First-principles data

Calculations on ε-TiO with MACE-MPA-0 (machine-learned potential) yield an atomic volume of 10.3 Å3/atom. Experimentally, TiO (Fm-3m) has a volume of 9.11 Å³/atom (diffraction).
With DFT-PBEsol, we obtain for a sheet of HfZr2SeS5 an electron affinity (EA) of 5.28 eV.